Zn8SeTe7 (space group Pmm2)
functional: Stillinger-Weber (force field)
volume: 27.6 Å³ per atom

Co3SnZn2 (space group P-3m1, trigonal), in the Co3Zn2Ge lattice
functional: DFT-LDA
density of states within about 0.2 eV of the Fermi level: 0.416 states/eV per atom

SnZrBr6 (space group C2/m)
functional: DFT-LDA
calculated band gap: 1.63 eV

fcc iron (space group Fm-3m, cubic)
functional: DFT-LDA
volume: 9.6 Å³ per atom
lab value: volume = 11.89 Å³/atom (diffraction)